First-principles data

CaTa4O11 in P6322; HSE; computed minimum direct band gap 5.25 eV; computed energy gap including spin-orbit interaction 4.96 eV; vs measured: band gap 4.5 eV (optical transmission)
kesterite Cu<sub>2</sub>S<sub>4</sub>SnZn; AMSET without the carriers' screening of phonons (r²SCAN's bands fitted to HSE06's, with spin-orbit coupling); AMSET electron drift mobility at T = 600 K 215 cm²/(V s); maximum n-type power factor at 600 K (AMSET) 7.4 μW/(cm K²); n-type Seebeck coefficient S (10¹⁹ cm⁻³, 600 K, AMSET) -185 μV/K; ZT at optimal n-type doping (T = 600 K, assumed κ<sub>L</sub>) 0.36; AMSET electron mobility along the second-best axis at 600 K 214 cm²/(V s); 1/τ<sub>POP</sub> (electrons, pure crystal, 600 K) 34.4 per ps
Cu2ZnGeSe2S2 in Pmn21, (120) surface; r²SCAN; E<sub>surf</sub> 0.28 J/m²
HgLiO<sub>4</sub>V in No. 63; r²SCAN+U; ΔE<sub>f</sub> -1.85 eV atom⁻¹
HfO2 in P42/nmc, (102) surface; r²SCAN; E<sub>surf</sub> 1.29 J/m²
Al<sub>3</sub>NO<sub>3</sub> in No. 166; r²SCAN; density ρ 3.74 g cm⁻³; E<sub>compound</sub> − E<sub>competing</sub> phases 58 meV per atom; E<sub>coh</sub> per atom 6.21 eV atom⁻¹; vs measured: Al3NO3 (cubic, Fd-3m): density 3.78 g/cm³ (calculated from lattice parameter)
CdHIS in No. 186; an optimally tuned hybrid (PBE-based); tuned percentage of short-range HF exchange 43.9 %; spread Ω of the Wannier function used in the optimal tuning 3.35 Å²
Y5Mg4Ru4 in I4/m; r²SCAN; shear modulus 31 GPa; Young's modulus 83 GPa